DFT results

| Formula | Space group | System | Functional | Result | measured |
|---|---|---|---|---|---|
| MgHg5S6 | C2 | wavelength: 193 | HSE06 hybrid DFT | 193 nm refractive index calculated with the HSE06 hybrid functional 2.16; birefringence at 193 nm from the HSE06 band structure 0.162 | - |
| Sr8Zr2Ta19Fe14Co2Ir5Ge5Sb16S8 | No. 44 | - | r2SCAN meta-GGA | formation energy -0.75 eV per atom | - |
| K2Ge2O3 | No. 199 | - | r2SCAN meta-GGA | compression modulus 35 GPa | - |
| (20-1) Ga2Se5 surface | No. 5 | - | r2SCAN meta-GGA | valence band maximum below the vacuum level 5.52 eV | - |
| Sr4Hf3Si(BO3)8 | No. 148 | - | r2SCAN meta-GGA | calculated density 4.95 g cm⁻³; formation energy with respect to competing phases 37 meV per atom; cohesive energy (E_coh) 6.81 eV per atom | - |
| LiBe2GaO4 | I-42m | - | HSE06 hybrid DFT | calculated min. direct gap 6.16 eV | - |
| SiC | Pnma | - | HSE06 hybrid DFT | V/N 10.6 Å³/atom | SiC (24-layer polytype, R3m): volume = 10.37 Å³/atom (diffraction) |
| MgBeSiO4 | No. 62 | - | DD-r2SCANH | calculated E_gap 8.84 eV | - |
| ordered W0.5Mo0.5O3 | No. 2 | - | HSE06 hybrid DFT | calculated E_gap 2.85 eV | - |
| K3LiCuSiAs3 | No. 11 | - | r2SCAN+rVV10 | formation energy -0.53 eV per atom | - |
| Ca2Y6SbSe7 | No. 225 | wavelength: 555, thickness: 200 | PBEsol, from the optical spectrum | free-carrier plasma frequency ω_p 3.39 eV | - |
| AgScSe2 | No. 166 | temperature: 300, bands: hse06, carriers: holes, doping: 19 | AMSET without the carriers' screening of phonons (r2SCAN's bands fitted to HSE06's, with spin-orbit coupling) | μ_p at 300 K from AMSET 78 cm2/V·s; hole drift mobility along the second-best axis at T = 300 K from AMSET 101 cm2/V·s; Fröhlich scattering fraction for holes in the impurity-free crystal at 300 K 98 %; polar optical phonon scattering rate of holes in the pure crystal at 300 K 69.5 per ps; hole mobility at p = 10¹⁹ cm⁻³ and 300 K (AMSET) 58 cm2/V·s; electrical conductivity σ computed with AMSET for 10¹⁹ cm⁻³ hole doping at 300 K 93 S/cm | - |